First-principles data

CoBiO3 in Pm-3m
functional: r²SCAN+SOC
near-Fermi-level density of states (DOS, window half-width ≈ 0.2 eV): 0.189 states/eV per atom
largest on-site spin moment: 0.029 μ_B
expt.: CoBiO3 (tetragonal, P4mm): ordered moment = 3.24 μB (for Co)

ScCo in Cmcm, using the YCo cell parameters
functional: r2SCAN
near-Fermi-level density of states (DOS, window half-width ≈ 0.2 eV): 0.957 states/eV per atom
spin polarization near E_F: -43.98 %
largest on-site spin moment: 1.446 μ_B

VTi2SiC4 in P3m1
functional: HSE06
near-Fermi-level density of states (DOS, window half-width ≈ 0.2 eV): 0.235 states/eV per atom

W2Co2NiRh in C2, +1.6% biaxial strain in the (001) plane
functional: SG4
near-Fermi-level density of states (DOS, window half-width ≈ 0.2 eV): 1.068 states/eV per atom

CoRu2Sb in Fm-3m, +2% isotropic strain within the (111) plane
functional: HSE06
near-Fermi-level density of states (DOS, window half-width ≈ 0.2 eV): 0.286 states/eV per atom
spin polarization near E_F: 47.89 %
largest on-site spin moment: 2.248 μ_B

Zr3TaSn2 in P-3m1
functional: MGGAC
near-Fermi-level density of states (DOS, window half-width ≈ 0.2 eV): 0.574 states/eV per atom

In2Ga3As2Bi3 in Imm2, -1.5% isotropic strain within the (001) plane
functional: LDA
near-Fermi-level density of states (DOS, window half-width ≈ 0.2 eV): 0.112 states/eV per atom

Ag2CdPbO4 in P2/m, on the lattice of Na2CdPbO4
functional: WC
near-Fermi-level density of states (DOS, window half-width ≈ 0.2 eV): 0.318 states/eV per atom

TaTiNb4Ge4 in P4/m, +1.5% isotropic strain within the (110) plane
functional: r2SCAN
near-Fermi-level density of states (DOS, window half-width ≈ 0.2 eV): 0.507 states/eV per atom
total energy per atom referenced to zero strain: 7.438 meV atom⁻¹
average in-plane stress (tensile positive): 4.834 GPa

CdCu4In in F-43m
functional: vdW-DF-cx
near-Fermi-level density of states (DOS, window half-width ≈ 0.2 eV): 0.401 states/eV per atom

SnTe3 in P4/nmm, using the PbTe3 cell parameters
functional: SG4
remark: doubtful
near-Fermi-level density of states (DOS, window half-width ≈ 0.2 eV): 0.487 states/eV per atom

TaPd5Zn4 in P4/mmm
functional: vdW-DF-cx
near-Fermi-level density of states (DOS, window half-width ≈ 0.2 eV): 0.335 states/eV per atom

MoPtTe4 in P-6m2
functional: LDA (VWN)
near-Fermi-level density of states (DOS, window half-width ≈ 0.2 eV): 0.472 states/eV per atom

Ga2AlN2Sb in Imm2
functional: r2SCAN
near-Fermi-level density of states (DOS, window half-width ≈ 0.2 eV): 0.180 states/eV per atom

Ti6RuRh in I4/mmm, on the lattice of Zr6RuRh
functional: PBEsol
near-Fermi-level density of states (DOS, window half-width ≈ 0.2 eV): 1.614 states/eV per atom
G_Hill: 29.62 GPa
VRH Young's modulus: 73.23 GPa
elastic stiffness constant C11: 94.28 GPa
elastic stiffness constant C12: 37.39 GPa
elastic stiffness constant C13: 22.94 GPa

ZrTe3Se in Ama2
functional: r2SCAN
near-Fermi-level density of states (DOS, window half-width ≈ 0.2 eV): 0.166 states/eV per atom
G_Hill: 24.06 GPa
VRH Young's modulus: 57.34 GPa
Poisson's ratio (Hill): 0.191
longitudinal sound velocity v_l (polycrystalline): 3.252 km/s
S-wave velocity of the polycrystalline material: 2.009 km/s

ordered Cs1.5Rb1.5Bi in P3m1
functional: vdW-DF2
near-Fermi-level density of states (DOS, window half-width ≈ 0.2 eV): 0.709 states/eV per atom

BaAl in P-1
functional: HSE06
near-Fermi-level density of states (DOS, window half-width ≈ 0.2 eV): 0.490 states/eV per atom

MnFeCo2Ni4 in Pmm2, -4.5% isotropic strain within the (001) plane
functional: WC
near-Fermi-level density of states (DOS, window half-width ≈ 0.2 eV): 1.046 states/eV per atom
spin polarization near E_F: -17.38 %
largest on-site spin moment: 2.926 μ_B

Cd3PdGa3Sn2 in P-62m, on the lattice of Mg3PdGa3Sn2
functional: PBEsol
remark: doubtful
near-Fermi-level density of states (DOS, window half-width ≈ 0.2 eV): 0.449 states/eV per atom

AuAsSe in P2_1/m, external pressure of 6 GPa
functional: optB88-vdW
remark: doubtful
near-Fermi-level density of states (DOS, window half-width ≈ 0.2 eV): 0.356 states/eV per atom

MnFeRhGe in F-43m
functional: mBEEF
near-Fermi-level density of states (DOS, window half-width ≈ 0.2 eV): 0.652 states/eV per atom
mean magnitude of the group velocity on the Fermi surface: 2.016 10⁵ m/s
spin polarization near E_F: 77.67 %
largest on-site spin moment: 3.393 μ_B

FeCo5Ga4 in P4/mmm, +1.6% isotropic strain within the (100) plane
functional: mTASK
near-Fermi-level density of states (DOS, window half-width ≈ 0.2 eV): 0.329 states/eV per atom
spin polarization near E_F: 31.72 %
largest on-site spin moment: 3.101 μ_B

CsTlTaCl6 in P3m1, +3% isotropic strain within the (0001) plane
functional: r²SCAN-L
near-Fermi-level density of states (DOS, window half-width ≈ 0.2 eV): 1.208 states/eV per atom
total energy per atom referenced to zero strain: 4.685 meV atom⁻¹
average in-plane stress (tensile positive): 1.077 GPa

Ga2Se2Te in R3m
functional: LDA
near-Fermi-level density of states (DOS, window half-width ≈ 0.2 eV): 0.298 states/eV per atom

Hf2TiSSe5 in P3m1, +0.5% isotropic strain within the (0001) plane
functional: LDA
near-Fermi-level density of states (DOS, window half-width ≈ 0.2 eV): 0.115 states/eV per atom

Zn6NAsBi2 in Fm-3m
functional: PBEsol
near-Fermi-level density of states (DOS, window half-width ≈ 0.2 eV): 0.449 states/eV per atom

HgTe in P6_3/mmc, external pressure of 1 GPa
functional: PBEsol
near-Fermi-level density of states (DOS, window half-width ≈ 0.2 eV): 0.510 states/eV per atom

Cu3Au-type PdCu3, uniaxial strain ∥ [110]: -0.75%
functional: PBEsol
remark: doubtful: the k-mesh, or the interpolation on it, may be too coarse
near-Fermi-level density of states (DOS, window half-width ≈ 0.2 eV): 0.380 states/eV per atom
mean magnitude of the group velocity on the Fermi surface: 6.914 10⁵ m/s

D03 Fe3Si, uniaxial strain ∥ [001]: +1.2%
functional: LDA (VWN)
near-Fermi-level density of states (DOS, window half-width ≈ 0.2 eV): 1.075 states/eV per atom
mean magnitude of the group velocity on the Fermi surface: 1.732 10⁵ m/s
spin polarization near E_F: 29.11 %
largest on-site spin moment: 2.407 μ_B
expt.: unstrained Fe3Si (DO3 ordered, Fm-3m): ordered moment = 1.35 μB (for Fe, polarized neutron diffraction)

CuSiS2Se in C2/m, +1.2% biaxial strain in the (001) plane
functional: EV93
near-Fermi-level density of states (DOS, window half-width ≈ 0.2 eV): 0.651 states/eV per atom

V5Mo3 in P4/mmm, uniaxial strain ∥ [001]: +2.4%
functional: MS-B86bl
near-Fermi-level density of states (DOS, window half-width ≈ 0.2 eV): 1.074 states/eV per atom